Computed values

Mg2Sc3Zr in P4/mmm; LDA; calculated electronic band gap: 0.00 eV
TaOsSb in F-43m; PET-MAD-S 1.6+D3(BJ) (machine-learned potential); bulk modulus B: 194 GPa
Pb3Sn2Se4Te in Cm, neutral vacant lead site (site 3 of 3), vs. pure elements, 30 atoms/cell; HSE06 (remark: doubtful: it includes the strain energy of another functional's geometry); E_form: 1.83 eV
(010)-oriented K2PbSSe surface in P21/m, thickness t = 8.6 Å; HISS; calculated electronic band gap: 2.84 eV
Mn2BiTe in P-6m2, neutral hydrogen interstitial, supercell of 32 atoms; HSE12; net spin magnetic moment per cell: 66.03 μ_B; maximum atom-resolved spin moment: 4.343 μ_B
(001)-oriented Sr2Ag surface in C2/m, thickness t = 7.5 Å; PBEsol; surface energy: 0.50 J m⁻²
InAl3AsSb3 in Pm, neutral vacant antimony site (next to 2 Al and 2 In), vs. pure elements, 32 atoms/cell; PET-OMat-S (machine-learned potential); E_form: 1.90 eV
WN2 in Fm-3m; r2SCAN; volume: 9.8 Å^3/atom; vs experiment: WN2 (R-3m): volume = 13.18 Å³/atom (diffraction)
(110)-oriented RuNi4Ga5 surface in P4/mmm, thickness t = 8.3 Å; HSE06 (remark: doubtful: it includes the strain energy of another functional's geometry); surface energy: 1.38 J m⁻²
CaLaAgSi3 in Fmmm, arsenic-on-silicon substitution (site 1 of 2), 1 out of 12; r2SCAN+SOC (remark: doubtful: it includes the strain energy of another functional's geometry); substitution energy: -0.19 eV
Sc2IrInO8 in Cmmm, neutral iridium-on-scandium antisite defect, vs. pure elements, 24 atoms/cell; LDA (remark: doubtful: it includes the strain energy of another functional's geometry); E_form: 6.22 eV
MoCu2Al6 in P-3m1, tungsten-on-molybdenum substitution, 1 out of 4; SCAN; density of states N(E) averaged over approximately EF ± 0.4 eV: 0.388 states/eV per atom
(10-10)-oriented HfPdSi surface in P-62m, thickness t = 18.9 Å; r2SCAN+rVV10+SOC; calculated electronic band gap: 0.00 eV
Mg3Pd in P63/mmc; PBEsol; ΔEf: -0.39 eV per atom
In2Ga2BAs5 in Cm, neutral indium-on-arsenic antisite defect (site 1 of 5), supercell of 50 atoms; LDA; net spin magnetic moment per cell: 0.000 μ_B; maximum atom-resolved spin moment: 0.000 μ_B
Rh2Au3Zn4 in P-3m1; HSE06; calculated electronic band gap: 0.00 eV